Computed values

| Crystal | Space group | Case | Functional | Remark | Result | experiment |
|---|---|---|---|---|---|---|
| rhombohedral TlBiS₂ (thallium bismuth sulfide) | R3̄m | - | HSEsol | - | lattice parameter a 4.073 Å; lattice parameter c 21.909 Å | a = 4.1, c = 21.9 Å (x-ray diffraction) |
| corundum-type Mg₄Ta₂O₉ | - | - | MS2 | - | calculated bandgap energy 4.58 eV | - |
| Rb(H2SeO3)(HSeO3) | P212121 | - | revPBE | - | lattice parameter a 6.342 Å; unit-cell edge length b 6.847 Å; lattice parameter c 19.246 Å | a = 5.899, b = 6.243, c = 17.909 Å (diffraction, on the paper's own axes) |
| Eu | Im-3m | - | rVV10 | - | orientation-averaged shear modulus G 10.5 GPa; isotropic Young's modulus 26.5 GPa; polycrystalline Poisson's ratio ν 0.265; single-crystal elastic constant C11 23.5 GPa; single-crystal elastic constant C12 16.4 GPa; single-crystal elastic constant C13 16.4 GPa | Eu (bcc, Im-3m): shear modulus = 7.9 GPa (300 K), Young's modulus = 18.2 GPa, Poisson's ratio = 0.167 |
| yellow-phase CsSnI₃ | Pnma | - | r²SCAN0 | - | cell volume per atom 45.0 A^3/atom | volume = 43.59 Å³/atom (300 K, diffraction) |
| IrO2 | P42/mnm | - | r2SCAN | - | cell volume per atom 10.6 A^3/atom | volume = 10.68 Å³/atom (diffraction) |
| chalcostibite CuSbS₂ | Pnma | - | r2SCAN | of the electrons alone, at long wavelengths | optical refractive index 3.46; birefringence Δn 0.172 | - |
| lacunar spinel AlV₄S₈ | F4̄3m | - | rev-vdW-DF2 | - | cell volume per atom 17.0 A^3/atom | - |
| Pd2HfIn | Fm-3m | - | HSE06+D3 | - | magnetic moment 0.00 Bohr magnetons per atom | - |
| orthoferrite YbFeO3 | Pnma | - | BLYP | - | E_form -2.23 eV atom⁻¹ | - |
| niningerite (MgS) | - | - | rVV10 | - | orientation-averaged shear modulus G 51.8 GPa; isotropic Young's modulus 126 GPa; polycrystalline Poisson's ratio ν 0.218; single-crystal elastic constant C11 137 GPa; single-crystal elastic constant C12 43.2 GPa; single-crystal elastic constant C13 43.2 GPa | - |
| trigonal Ba₃MgNb₂O₉ (barium magnesium niobium oxide) | P3̄m1 | - | r²SCANh | of the electrons alone, at long wavelengths | optical refractive index 2.07; birefringence Δn 0.0298 | - |
| tetragonal RbPb₂Br₅ (rubidium lead bromide) | I4/mcm | - | revTPSS | - | cell volume per atom 33.6 A^3/atom | volume = 32.05 Å³/atom (diffraction) |
| CsCl-type CsI | - | - | revTPSS | - | single-crystal elastic constant C33 21.9 GPa; single-crystal elastic constant C44 5.8 GPa; single-crystal elastic constant C66 5.8 GPa | C44 = 6.29 GPa (CsCl type, single crystal, 298 K, adiabatic) |
| α-Ti₂O₃ | - | - | SCAN | - | longitudinal velocity of sound 8.81 km s⁻¹; vT 4.52 km s⁻¹; θ_Debye 693 K | longitudinal speed of sound = 8.535 km/s (α-Al2O3 type, 296 K, Hill average of single-crystal constants, ultrasonic pulse), transverse speed of sound = 4.529 km/s (α-Al2O3 type, 300 K, Hill average of single-crystal constants, ultrasonic pulse), Debye temperature = 674 K (corundum, calorimetric) |
| Heusler Pd₂TiSn | Fm3̄m | - | revPBE | - | cell volume per atom 17.2 A^3/atom | - |
| AuCu3-type LuPt₃ | - | - | BLYP | - | cell volume per atom 18.1 A^3/atom | volume = 16.33 Å³/atom (diffraction) |
| chalcopyrite LiInTe2 | I-42d | - | HSE06 | - | calculated bandgap energy 2.29 eV | band gap = 1.46 eV (chalcopyrite) |
| NaSb | P21/c | - | HSE06 | - | lattice parameter a 6.803 Å; unit-cell edge length b 6.353 Å; lattice parameter c 12.476 Å; beta 117.54 degrees | a = 6.8, b = 6.34, c = 12.48 Å (experimental cell quoted from Crystal Structures 1, on the paper's own axes) |
| zinc-blende GaN | F-43m | - | PBE0 | - | calculated bandgap energy 3.69 eV | band gap = 3.3 eV (zincblende, 0 K, direct) |
| monoclinic Ba₃Sr₂Ti₅O₁₅ (barium strontium titanium oxide) | C2/m | - | r²SCAN+D3 | - | ε_inf 5.87 | - |
| rhombohedral NdAlO₃ | - | on the r2SCAN+D4 structure | r2SCAN | - | ε_inf 4.24 | - |
| monoclinic Na₂In₂SiS₆ | Cc | - | r²SCAN0 | - | calculated bandgap energy 4.51 eV | band gap = 3.27 eV (monoclinic) |
| cotunnite-type SnCl₂ | - | - | SCAN | - | lattice parameter a 7.968 Å; unit-cell edge length b 4.311 Å; lattice parameter c 9.462 Å | a = 7.793, b = 4.43, c = 9.207 Å (diffraction, on the paper's own axes) |
| orthorhombic MgTe₂O₅ | Pbcn | - | r²SCAN+D3 | - | ε_inf 4.21 | - |
| CoCO3 | R-3c | - | r²SCAN+D4 | in its own antiferromagnetic order | magnetic moment 0.00 Bohr magnetons per atom | - |
| Cr2SiO4 | Fddd | - | r²SCAN+U | - | calculated bandgap energy 2.70 eV | - |
| hematite (Fe₂O₃) | - | - | LAK | - | cell volume per atom 10.3 A^3/atom | volume = 10.04 Å³/atom (diffraction) |
| baddeleyite-type HfO₂ | - | - | revTPSS | - | cell volume per atom 11.5 A^3/atom | volume = 11.53 Å³/atom (diffraction) |
| triclinic AgBiP₂S₆ | P1̄ | on the r2SCAN+rVV10 structure | TASK | - | calculated bandgap energy 1.80 eV | band gap = 1.7 eV (powder, 295 K, diffuse reflectance) |
| orthorhombic MoI₂ (molybdenum iodide) | Cmce | - | LAK | - | spin contribution to the Mo magnetic moment 0.00 Bohr magnetons | - |
| Pb2V2O5(SeO3)2 | P-1 | - | revPBE+D3 | D3 may have made this false | lattice parameter a 6.920 Å; unit-cell edge length b 7.274 Å; lattice parameter c 9.983 Å; lattice angle α 96.55 degrees; beta 92.39 degrees; unit-cell parameter γ 95.11 degrees | - |